Computed values

* tetragonal Fe4Ni5S4 (space group I4/m, no. 87): r2SCAN mean atomic volume 13 Å³/atom
* tetragonal In2LiSbTe2 (space group I-4m2, no. 119): r2SCAN+rVV10 formation energy per atom -0.6 eV per atom
* tetragonal ThRaSbS (space group P4/nmm, no. 129): r2SCAN+rVV10 mean atomic volume 33 Å³/atom
* monoclinic TiTl4S4 (space group P21/m, no. 11): r2SCAN+rVV10 mass density 6.58 g/cc, formation energy with respect to competing phases 22 meV atom⁻¹, cohesive energy 3.77 eV per atom
* triclinic LaYB2O6 (space group P1, no. 1): r2SCAN mass density 4.85 g/cc, cohesive energy 7.05 eV per atom
* rhombohedral InZn4AsSe4 (space group R3m, no. 160): r2SCAN+rVV10 mean atomic volume 24 Å³/atom
* triclinic HfGe2F8 (space group P-1, no. 2): r2SCAN+rVV10 mass density 4.97 g/cc, cohesive energy 5.00 eV per atom
* monoclinic Li8Ge2TeSe7 (space group P21/m, no. 11): HSE06 theoretical minimum direct band gap 2.37 eV, bandgap calculated with spin–orbit coupling (SOC) 2.18 eV
* cubic Al4InNa3Rb8F24 (space group Pm-3m, no. 221): r2SCAN self-trapped hole (STH) binding energy 1.63 eV, position of the hole polaron level relative to the valence band edge 3.26 eV
* monoclinic yttrium oxide: HSE06 net spin moment 0.0 μB/atom
* tetragonal Mn3Mg2Ba2KAs5 (space group P4/nmm, no. 129): HSE06 theoretical minimum direct band gap 1.16 eV
* triclinic As15Te2S16Br15 (space group P1, no. 1): HSE06+D3 mean atomic volume 25 Å³/atom
* hexagonal V2Hf(0001) surface (space group P63/mmc, no. 194): r2SCAN E_surf 2.1 J m⁻²
* triclinic TcAl6CdAg8F32 (space group P-1, no. 2): r2SCAN formation energy per atom -2.7 eV per atom
* tetragonal AlMg2LiTe4 (space group I-42m, no. 121): r2SCAN+rVV10 mean atomic volume 32 Å³/atom
* Bi4GeTe4 (space group P-3m1): rev-vdW-DF2 mean atomic volume 33 Å³/atom
* tetragonal beta-bismuth oxide: HSE06 theoretical minimum direct band gap 2.86 eV, mass density 8.74 g/cc, formation energy with respect to competing phases 12 meV atom⁻¹ [experimental value: band gap = 2.58 eV (β, tetragonal), density = 9.17 g/cm³ (β, metastable phase)]
* cubic Ru7U4Ge6 (space group Im-3m, no. 229): r2SCAN mass density 12.00 g/cc, formation energy with respect to competing phases -45 meV atom⁻¹, cohesive energy 5.83 eV per atom, density of states at the Fermi level 1.12 per eV per atom
* tetragonal InOs4TaHf2 (space group P4/mmm, no. 123): LDA G-modulus 128 GPa, Young's modulus E 332 GPa
* orthorhombic copper aluminum ditelluride (space group Pna21, no. 33): r2SCAN B0 56 GPa
* triclinic Ti7HfRb32O32(110) surface (space group P1, no. 1): r2SCAN E_surf 0.3 J m⁻²
* triclinic Mo3ZnF20 (space group P-1, no. 2): r2SCAN+U+rVV10 net spin moment 0.0 μB/atom
* IrSn2 (space group Cmce): r2SCAN G-modulus 61 GPa, Young's modulus E 160 GPa
* tetragonal Mo2GeB2(110) surface (space group P4/mbm, no. 127): r2SCAN electron work function 4.3 eV
* orthorhombic Pb4Au2Ca5(120) surface (space group Pbam, no. 55): r2SCAN E_surf 0.7 J m⁻²
* orthorhombic PtLaBaSi3 (space group Cmme, no. 67): r2SCAN G-modulus 52 GPa, Young's modulus E 129 GPa
* monoclinic ReMo5 (space group P21/m, no. 11): r2SCAN formation energy per atom 0.0 eV per atom
* orthorhombic sodium bismuth sulfide (space group Cmme, no. 67): r2SCAN+rVV10 formation energy per atom -0.9 eV per atom
* tetragonal In2RaTe4 (space group I422, no. 97): r2SCAN+rVV10 theoretical energy band gap 1.2 eV
* orthorhombic Ga8Pd3Tb3 (space group Cmcm, no. 63): r2SCAN (remark: 4f moments left out) net spin moment 0.0 μB/atom
* rhombohedral lanthanum oxynitrate (space group R32, no. 155): r2SCAN mean atomic volume 13 Å³/atom
* FeSi-type ruthenium monosilicide (space group P213, no. 198): r2SCANh theoretical minimum direct band gap 0.83 eV, bandgap calculated with spin–orbit coupling (SOC) 0.64 eV, mass density 8.32 g/cc, formation energy with respect to competing phases -93 meV atom⁻¹ [experimental value: band gap = 0.26 eV (electrical transport), density = 8.3 g/cm³ (cubic, T^4)]